Simulation summary

[LAK] Ir2Pt2AlAs [P4mm]: formation enthalpy = -0.31 eV per atom
[PBE] spinel cadmium gallate [Fd-3m]: formation enthalpy = -1.63 eV per atom [experiment: formation enthalpy -1356 kJ/mol (298 K, Kubaschewski's thermochemical tables)]
[MACE-MPA-0 (machine-learned potential)] CdZnSi4O10 [Amm2]: formation enthalpy = -2.31 eV per atom
[PET-OMat-S (machine-learned potential)] IrPdNi2Si2Ge2 [Pm]: formation enthalpy = -0.43 eV per atom
[SCAN] VOF3 (vanadium(V) oxyfluoride) [P-42_1m] (remark: doubtful: it includes the strain energy of another functional's geometry): formation enthalpy = -2.85 eV per atom
[LDA] LaGa6 [Pm-3m]: formation enthalpy = 0.31 eV per atom
[MACE-MPA-0 (machine-learned potential)] ordered Si0.375Ge0.625 [P-43m]: formation enthalpy = 0.02 eV per atom
[PBEsol] ordered Ge1.5Si1.5N4 [P-6] (remark: doubtful: it includes the strain energy of another functional's geometry): formation enthalpy = -0.65 eV per atom
[PBE+U] V2Cu5O6 [P1]: formation enthalpy = -1.40 eV per atom
[PBE] ordered Sc0.5Al0.5N [P3m1]: formation enthalpy = -1.44 eV per atom
[PBE] NbVZn6 [P4/mmm]: formation enthalpy = -0.10 eV per atom
[r2SCAN+rVV10] PbAs2S2Te2 [R3m] (remark: doubtful: it includes the strain energy of another functional's geometry): formation enthalpy = 0.01 eV per atom
[r2SCAN] HfTa2W2C5 [Imm2]: formation enthalpy = -0.44 eV per atom
[PET-OMat-S (machine-learned potential)] BaSrPCl [P4/mmm]: formation enthalpy = -1.65 eV per atom
[r2SCAN] In2GaAlAs4 [R3m] (remark: doubtful: it includes the strain energy of another functional's geometry): formation enthalpy = -0.44 eV per atom
[PBEsol] MoTaS4 [P-6m2] (remark: doubtful: it includes the strain energy of another functional's geometry): formation enthalpy = -1.10 eV per atom
[PBEsol] orthorhombic tridymite (silica) [C222_1] (remark: doubtful: it includes the strain energy of another functional's geometry): formation enthalpy = -2.88 eV per atom [experiment: SiO2 (amorphous, vitreous): formation enthalpy -903.49 kJ/mol, or -3.1213 eV/atom (298 K)]
[PBE] ordered Hg0.8Zn0.2Se [I-4m2]: formation enthalpy = -0.29 eV per atom
[LAK] YPtGa [P-62m] (remark: doubtful: it includes the strain energy of another functional's geometry): formation enthalpy = -1.16 eV per atom
[PW91] ordered PbS0.5Se0.5 [P4/mmm] (remark: doubtful: it includes the strain energy of another functional's geometry): formation enthalpy = -0.66 eV per atom
[PBE+U] CdVGeO5 [C2/c]: formation enthalpy = -2.09 eV per atom
[LDA] tetragonal thallium indium diselenide (remark: doubtful: it includes the strain energy of another functional's geometry): formation enthalpy = -0.44 eV per atom
[LDA] ZrSnS2Se2 [Pm] (remark: doubtful: it includes the strain energy of another functional's geometry): formation enthalpy = -0.91 eV per atom
[PBEsol] PdNiAu2Sn4 [P-3m1]: formation enthalpy = -0.34 eV per atom